Simulation summary

When a (110)-oriented surface of Rh₂FeCr in Pmmm, orthorhombic (d_slab = 4.2 Å) is calculated with DFT-PBEsol (remark: doubtful), the electron work function is 5.0 eV. We ran r2SCAN+D3(BJ) on the O_F defect in wurtzite LiF (1/18 substitution) and found that its cell spin magnetic moment is 1 μB and its largest local spin magnetic moment μ_spin is 0.516 μB. When a sheet of ReAg2Cl6 in R-3 (2 layers) is calculated with DFT (LDA), the computed band-gap energy is 0.4 eV. When a (100)-cut slab of AlMnGe (about 10 Å thick, with sodium in place of the outermost manganese) is calculated with DFT-r2SCAN, the density of electronic states g(E) within roughly 0.2 eV on either side of the Fermi level is 0.414 states/eV per atom, the spin polarization near the Fermi level is -5.83 % and the largest local spin magnetic moment μ_spin is 3.053 μB. When the (110) surface of zinc-blende CdS in F-43m (4.1 Å film) is calculated with DFT-PBE, the mean nearest-neighbor separation is 2.481 Å, the distance between the top and bottom atomic planes of the slab is 2.433 Å and the minimum distance between any two atoms is 2.481 Å. When the neutral V_Mn defect (site 2 of 2) in MnSb₂Se₄ in P1̄, triclinic (28-site supercell, all Δμ = 0 relative to the elemental phases) is calculated with optB86b-vdW (remark: not the ground state; doubtful: it includes the strain energy of another functional's geometry), the energy of formation is 0.8 eV. We ran DFT-HSE06 on a (001) film of SiO2 (about 8 Å thick, with Sn for the outermost Si) and found that its computed Eg^dir is 1.617 eV. We ran MACE-MPA-0 (machine-learned potential) on the (100) surface of PtPdGe2 in Pmn21 (7.4 Å film) and found that its surface energy is 1.1 J/m². We ran DFT-PBE on a (100)-oriented surface of CoIrSi₂ in P2₁, monoclinic (d_slab = 9.2 Å) and found that its mean nearest-neighbor separation is 2.318 Å, its distance between the top and bottom atomic planes of the slab is 8.197 Å and its minimum distance between any two atoms is 2.271 Å. When a (111)-oriented surface of Mg₃P₂ in Pn3̄m, cubic (d_slab = 3.5 Å) is calculated with DFT-r2SCAN, the ionization potential is 4.3 eV. We ran PET-OMAD-S (machine-learned potential) on a neutral Si interstitial in Pd2Pt2GeSi3 in Pm (32-atom cell, from the pure elements) and found that its energy of formation is 2.6 eV. We ran DFT-PBEsol on Co3Cu in Pm-3m and found that its density of electronic states g(E) within roughly 0.4 eV on either side of the Fermi level is 1.146 states/eV per atom, its spin polarization near the Fermi level is -75.22 % and its largest local spin magnetic moment μ_spin is 1.781 μB. When a (112̄0)-oriented surface of ZrBaS₃ in P3m1, trigonal (d_slab = 8.9 Å) is calculated with DFT-PBEsol, the surface energy is 0.2 J/m². When NiCoSi₂ in Pmm2, orthorhombic is calculated with DFT-PBE, the net spin moment is 0.1 μB/atom. When the neutral Si_Ge defect in ordered Si₀.₅Ge₀.₅ in P3̄m1, trigonal (36-atom host supercell) is calculated with DFT-PBE, the mean outward displacement of first-shell atoms from the defect site is -0.043 Å and the maximum change in position of a host atom is 0.047 Å. When a (0001)-oriented surface of Cd₃Th in P6₃/mmc, hexagonal (d_slab = 4.9 Å) is calculated with DFT-r2SCAN (remark: doubtful), the density of electronic states g(E) within roughly 0.2 eV on either side of the Fermi level is 1.184 states/eV per atom. When Ni₂YSi₂ in I4/mmm, tetragonal is calculated with PET-OMat-S (machine-learned potential), the atomic volume is 15 Å3/atom. As measured, it has a volume of 14.97 Å³/atom (diffraction). We ran DFT-PBEsol on the neutral C_Si defect (next to 3 C) in Si₅C₃ in P1, triclinic (32-site supercell, μ_C at the C-rich limit) (remark: doubtful: it relaxed to a cell whose proportions differ from the given one's by over 8%) and found that its energy of formation is 2.3 eV. We ran PBE+D4 on zinc-blende GaP and found that its atomic volume is 20 Å3/atom. Measurements on GaP (F-43m) find a volume of 20.24 Å³/atom (diffraction). When a (010)-oriented surface of Ta₂O₅ in Pmmn, orthorhombic (d_slab = 6.6 Å) is calculated with DFT-PBE, the computed band-gap energy is 1.9 eV. In the lab, bulk Ta2O5 (Amm2) shows a band gap of 4.0 eV (powder, diffuse reflectance). When the neutral V_Sc defect in Sc₂YN₃ in P3̄m1, trigonal (24-atom host supercell) is calculated with DFT-PBE, the density of electronic states g(E) within roughly 0.4 eV on either side of the Fermi level is 0.357 states/eV per atom. We ran Stillinger-Weber (force field) on Cd8Se3STe4 in P3m1 and found that its Debye temperature derived from elastic moduli is 221.0 K. When the neutral Ge_S defect in a sheet of GeS (32-site supercell, μ_S at the S-rich limit) is calculated with DFT-PBE, the energy of formation is 2.7 eV. When hcp Al in P6₃/mmc, hexagonal is calculated with DFT-PBEsol, the density of electronic states g(E) within roughly 0.4 eV on either side of the Fermi level is 0.391 states/eV per atom.